PBEsol gives MgAuSb (F-43m) an electronic DOS in a window of about ±0.2 eV centered on the Fermi energy of 0.183 states/eV per atom, an avg. Fermi velocity v_F of 7.061 10⁵ m/s, a direction-averaged ω_p of 3.328 eV and a ρ × λ (directional average) of 33.72 10⁻¹⁶ Ω m².

PBEsol gives ZrAsSe (Immm) an electronic DOS in a window of about ±0.2 eV centered on the Fermi energy of 0.136 states/eV per atom, a Voigt–Reuss–Hill shear modulus of 69.24 GPa, an isotropic Young's modulus in the Voigt–Reuss–Hill (VRH) scheme of 170.4 GPa, a Poisson's ratio (Voigt–Reuss–Hill average) of 0.230, an aggregate compressional wave velocity V_P of 5.379 km/s and a transverse elastic wave velocity in the polycrystal of 3.184 km/s.

PBEsol predicts that ZnIn₂SnO₆ (zinc indium tin oxide) (R3) has an average volume per atom of 12.1 Å³/atom.

LDA predicts that ordered NaKS₀.₅Se₀.₅ (P4mm) (remark: doubtful: it includes the strain energy of another functional's geometry) has a ΔE_f of -0.94 eV atom⁻¹.

rSCAN predicts that CsCl-type cobalt monosilicide has a total magnetic moment per atom of 0.46 Bohr magnetons per atom.

HSE12 gives SrPtGe₃ (strontium platinum germanide) (I4mm) (at 5 gigapascals) an electronic DOS in a window of about ±0.2 eV centered on the Fermi energy of 0.248 states/eV per atom.

LDA predicts that the Ca-Mg-Ga compound CaMgGa₃ (I4̄m2) has an electronic DOS in a window of about ±0.2 eV centered on the Fermi energy of 0.247 states/eV per atom.

HISS+SOC predicts that CuAgCdSiS₂Te₂ (C2) has a computed E_g of 1.40 eV.

r2SCAN predicts that LaInSe₂ (lanthanum indium selenide) (Pmn2₁) has a lowest optical phonon frequency at Γ (imaginary shown as negative) of 39.25 1/cm.

HSE12 gives beta-LiAl (Fd-3m) (+0.75% biaxial strain in the (110) plane) (remark: doubtful: the k-mesh, or the interpolation on it, may be too coarse) an electronic DOS in a window of about ±0.2 eV centered on the Fermi energy of 0.103 states/eV per atom.

MACE-MPA-0 (machine-learned potential) predicts that WNiCu2 (P4mm) has a bulk modulus K of 181 GPa.

HSE06 gives TaWMo2As4 (Amm2) (on the lattice of TaWMo2P4) an electronic DOS in a window of about ±0.2 eV centered on the Fermi energy of 0.260 states/eV per atom.

r2SCAN predicts that Cd2Zn3S3Te2 (Cm) has a ΔE_f of -0.73 eV atom⁻¹.

BLYP gives Mo₂ZnC (molybdenum zinc carbide) (P6̄m2) an average volume per atom of 13.8 Å³/atom.

rev-vdW-DF2 predicts that LiSnP (P3m1) (remark: doubtful: the gap is so narrow that the bands may be inverted) has a conduction-band effective mass of 0.48 m_e.

r2SCAN+D3(BJ)-ATM predicts that CaIn₂Se₄ (calcium indium selenide) (I422) has an average volume per atom of 27.4 Å³/atom.

r2SCAN gives Cu₂HgSnTe₃Se (Cm) a highest phonon frequency at q = 0 for the cell used in the calculation of 203.6 1/cm and an alloy formation enthalpy from the I4̄2m parent compounds Cu₂HgSnTe₄ and Cu₂HgSnSe₄ of 7.836 meV/atom.

LDA predicts that MgZnCdSnSe4 (I-4) (remark: without LO-TO splitting) has a maximum zone-center phonon frequency (no LO-TO splitting) of 274 1/cm.

Experimentally, BaTiO3 (R3m) has a volume of 12.83 Å³/atom (diffraction). PBEsol gives rhombohedral BaTiO3 (R3m) an average volume per atom of 12.7 Å³/atom.

PBEsol predicts that ordered AlP₀.₅Sb₀.₅ (R3m) (uniaxial strain ∥ [0001]: +2.25%, transverse dimensions constant) has a lowest optical phonon frequency at Γ (imaginary shown as negative) of 44.02 1/cm.

HSE06 predicts that RaS₂ (radium sulfide) (C2/c) ((001) in-plane biaxial strain of +1.6%) has a computed E_g of 2.92 eV.

vdW-DF3-opt1 gives Ti₃InN (titanium indium nitride) (Pm3̄m) ((001) in-plane biaxial strain of +1%) an average volume per atom of 14.4 Å³/atom.

vdW-DF3-opt2 gives Al₃NPAs (P3m1) (at 8 gigapascals) an average volume per atom of 16.5 Å³/atom.

PBEsol predicts that Ti3Ir2NiAl3 (P-62m) (+4.5% biaxial strain in the (0001) plane) has a lowest optical phonon frequency at Γ (imaginary shown as negative) of 79.90 1/cm.